Calculated properties

chromium tribromide, 2D sheet by HSEsol → calculated Eg 3.08 eV
MgZr2As3Cl (P4/mmm) by AM05 (remark: without LO-TO splitting) → highest phonon wavenumber at q = 0 (without LO–TO splitting) 270 cm-1
Cu2H2OS (#6) by PBE+U (remark: doubtful: it relaxed to a cell whose proportions differ from the given one's by over 8%) → volume 11.9 Å^3/atom
WNbSe2Te2 (P3m1) by PBE+D3(BJ) → lattice parameter a 3.451 angstrom, cell length c 13.20 angstrom, D_calc 8.412 g/cm3, mean distance to the closest neighbouring atom 2.631 angstrom
Y2Mn2O7 (#227), FM by DFT (PBE) (remark: doubtful: it includes the strain energy of another functional's geometry) → ΔHf -2.65 eV/atom
zinc metasilicate (#160) by PBE+D3(BJ) → ΔHf -1.68 eV/atom [experiment: ZnSiO3 (phase not stated): formation enthalpy = -1260 kJ/mol, or -2.612 eV/atom (298 K)]
K2TaSbO6 (#123) by DFT (PBE) (remark: doubtful) → directionally averaged hole effective mass (harmonic mean) 1.287 mₑ
YInAlN3 (#107) by PBE0 → calculated Eg 2.55 eV
Ag2CoAl (#123), pressure: 2 GPa by WC (remark: doubtful) → D(E) averaged from about 0.2 eV below to about 0.2 eV above EF 0.565 states/eV per atom
Ga2TeSe (P-6m2), -1.2% biaxial strain in the (0001) plane by GW (G0W0 from PBE) → calculated direct band gap 1.087 eV [experiment: GaTe0.5Se0.5 (alloy, monoclinic, C2/m): band gap = 1.8 eV (nanostructure, photoluminescence)]
Sb2Te3, sheet, -1% biaxial strain in its plane by PBE+D4 (remark: without LO-TO splitting) → highest phonon wavenumber at q = 0 (without LO–TO splitting) 182 cm-1
ordered NaMg0.5Cd0.5 (#194), uniaxially strained by +4.5% along [1-100] by DFT (r2SCAN) → D(E) averaged from about 0.2 eV below to about 0.2 eV above EF 0.463 states/eV per atom
CsRb (P4/mmm), +3% biaxial strain in the (100) plane by DFT (PBE) → cell length c 7.567 angstrom, D_calc 1.675 g/cm3, mean distance to the closest neighbouring atom 5.238 angstrom, min. Rb–1NN distance 5.238 angstrom, distance from rubidium to the furthest atom in its first coordination sphere 5.463 angstrom, strain component in the direction normal to (100) -1.237 %
zinc chromite (#227) by optB86b-vdW+U (remark: not the ground state) → calculated Eg 2.80 eV
barium iron niobate (#123) by SevenNet-l3i5 (machine-learned potential) → lowest q = 0 optical phonon frequency ν_opt (minus sign if imaginary) -118.8 cm-1
ordered SnS0.75Se0.25 (#44), uniaxial ε_[100] = -3%, ε⊥ = 0 by rev-vdW-DF2 → mean distance to the closest neighbouring atom 2.648 angstrom, min. S–1NN distance 2.615 angstrom, distance from sulfur to the furthest atom in its first coordination sphere 2.905 angstrom